Calculations on MoCr6Co in P-6m2 with vdW-DF-cx yield a computed band gap Eg of 0.00 eV. Calculations on GaAlO3 in R3c with HSE06@PBE yield a computed band gap Eg of 5.31 eV. In experiments on GaAlO3 (alloy, R-3c), the band gap is 6.45 eV (film, XPS energy-loss onset).